Computed values

formula	space group	method	volume [Å³/atom]	experiment
cubic SrRuO3	Pm-3m	DFT (PBEsol)	11.9	SrRuO3 (Pnma): volume = 12.08 Å³/atom (diffraction)
Cs2DyCuCl6	Fm-3m	DFT (PBEsol)	27.0	-